Calculated properties

alpha-cristobalite SiO2 in P41212, at 3 GPa by PET-OMAD-S (machine-learned potential) => elastic constant C44 67.92 GPa, Poisson's ratio (Hill average) 0.029, longitudinal speed of sound in a polycrystal 5.420 km/s, transverse speed of sound in a polycrystal 3.774 km/s, elastic Debye temperature 526.7 K; vs expt.: SiO2 (P41212) at ambient pressure: C44 67.2 GPa (single crystal, Brillouin scattering); SiO2 (amorphous) at ambient pressure: transverse speed of sound 3.78 km/s (290 K); SiO2 (cristobalite, P41212) at ambient pressure: Debye temperature 475 K (low-temperature limit); SiO2 (quartz, P3121) at ambient pressure: longitudinal speed of sound 6.05 km/s; SiO2 (α-cristobalite, P41212) at ambient pressure: Poisson's ratio -0.16 (average over directions)
beta′-MgAg by DFT-PBE => elastic constant C44 48.88 GPa, Poisson's ratio (Hill average) 0.305, longitudinal speed of sound in a polycrystal 4.158 km/s, transverse speed of sound in a polycrystal 2.202 km/s, elastic Debye temperature 276.9 K; vs expt.: C44 47.55 GPa (single crystal, 300 K, ultrasonic pulse-echo)
tantalum niobium germanide TaNbGe₂ in P6̄m2 by DFT-PBEsol => elastic constant C44 14.23 GPa, Drude plasma energy (mean over directions) 4.562 eV, Drude plasma energy (in the basal plane) 4.109 eV, Drude plasma energy (along c) 5.354 eV, resistivity times mean free path, ρλ (mean over directions) 11.08 10⁻¹⁶ Ω m², resistivity times mean free path, ρλ (in the basal plane) 13.33 10⁻¹⁶ Ω m²
rubidium palladium carbide Rb₂PdC₂ in P3̄m1 by DFT-PBEsol => elastic constant C44 4.99 GPa, Poisson's ratio (Hill average) 0.314
α-Ti in P6₃/mmc by PET-OMAD-S (machine-learned potential) => elastic constant C44 41.94 GPa, Poisson's ratio (Hill average) 0.309, longitudinal speed of sound in a polycrystal 6.020 km/s, transverse speed of sound in a polycrystal 3.167 km/s, elastic Debye temperature 412.4 K; vs expt.: C44 46.7 GPa (hexagonal, single crystal, 293 K), Poisson's ratio 0.34 (hcp), longitudinal speed of sound 6.07 km/s (polycrystal, 295 K), transverse speed of sound 3.12 km/s (commercially pure), Debye temperature 420 K (compiled low-temperature limit)
hcp Y in P6₃/mmc, at 2 GPa by PET-OMAD-S (machine-learned potential) => elastic constant C44 21.87 GPa, Poisson's ratio (Hill average) 0.274, longitudinal speed of sound in a polycrystal 3.756 km/s, transverse speed of sound in a polycrystal 2.097 km/s, elastic Debye temperature 224.3 K; vs expt.: Y (P63/mmc) at ambient pressure: Debye temperature 214 K (298 K, calorimetric); Y (hcp, P63/mmc) at ambient pressure: Poisson's ratio 0.246; Y (hexagonal, P63/mmc) at ambient pressure: C44 24.3 GPa (single crystal, 298 K); Y (α, P63/mmc) at ambient pressure: longitudinal speed of sound 4280 m/s, transverse speed of sound 2420 m/s, or 2.42 km/s
palladium telluride PdTe₂ in P3̄m1, at 2 GPa by PET-OMAD-S (machine-learned potential) => elastic constant C44 45.16 GPa, Poisson's ratio (Hill average) 0.330, longitudinal speed of sound in a polycrystal 3.893 km/s, transverse speed of sound in a polycrystal 1.963 km/s, elastic Debye temperature 229.9 K; vs expt.: PdTe2 (CdI2-type 1T, P-3m1) at ambient pressure: Debye temperature 207 K (single crystal, calorimetric, specific heat)
scandium indium aluminum nitride ScInAlN₃ in P3m1 by PET-OMat-S (machine-learned potential) => elastic constant C44 96.83 GPa, Poisson's ratio (Hill average) 0.260, longitudinal speed of sound in a polycrystal 7.666 km/s, transverse speed of sound in a polycrystal 4.368 km/s, elastic Debye temperature 650.0 K
Ru-Ni compound Ru₃Ni in P6̄m2 by PET-OMAD-S (machine-learned potential) => elastic constant C44 117.3 GPa, Poisson's ratio (Hill average) 0.288, longitudinal speed of sound in a polycrystal 6.378 km/s, transverse speed of sound in a polycrystal 3.478 km/s, elastic Debye temperature 494.7 K
cadmium mercury telluride CdHgTe₂ in R3m by DFT-PBEsol => elastic constant C44 12.19 GPa, Poisson's ratio (Hill average) 0.348, longitudinal speed of sound in a polycrystal 2.973 km/s, transverse speed of sound in a polycrystal 1.434 km/s, elastic Debye temperature 147.5 K
HfSiO in P4/nmm by PET-OMAD-S (machine-learned potential) => elastic constant C44 87.04 GPa, Poisson's ratio (Hill average) 0.254, longitudinal speed of sound in a polycrystal 5.816 km/s, transverse speed of sound in a polycrystal 3.339 km/s, elastic Debye temperature 472.6 K
Al₃PAs₂ in I4̄m2 by PET-OMat-S (machine-learned potential) => elastic constant C44 53.36 GPa, Poisson's ratio (Hill average) 0.258, Vickers hardness (empirical estimate) 6.283 GPa, longitudinal speed of sound in a polycrystal 6.307 km/s, transverse speed of sound in a polycrystal 3.604 km/s, elastic Debye temperature 421.6 K
hcp Ag in P6₃/mmc by PET-OMAD-S (machine-learned potential) => elastic constant C44 35.31 GPa, Poisson's ratio (Hill average) 0.341, longitudinal speed of sound in a polycrystal 3.965 km/s, transverse speed of sound in a polycrystal 1.948 km/s, elastic Debye temperature 255.1 K; vs expt.: Ag (Fm-3m): longitudinal speed of sound 3.6 km/s (isotropic), transverse speed of sound 1660 m/s, or 1.66 km/s, Debye temperature 226 K; Ag (fcc, Fm-3m): Poisson's ratio 0.367
Ag-Cu-Ru compound Ag₂CuRu in P3m1 by PET-OMat-S (machine-learned potential) => elastic constant C44 31.79 GPa, Poisson's ratio (Hill average) 0.348, longitudinal speed of sound in a polycrystal 4.417 km/s, transverse speed of sound in a polycrystal 2.132 km/s, elastic Debye temperature 287.8 K
tantalum niobium carbide TaNbC₂ in P6̄m2 by PET-MAD-S 1.6 (machine-learned potential) => elastic constant C44 127.1 GPa, Poisson's ratio (Hill average) 0.307, longitudinal speed of sound in a polycrystal 6.422 km/s, transverse speed of sound in a polycrystal 3.388 km/s, elastic Debye temperature 478.5 K
TiNi2Sn in Fm-3m, at 4 GPa by DFT-PBEsol => elastic constant C44 87.72 GPa, Poisson's ratio (Hill average) 0.388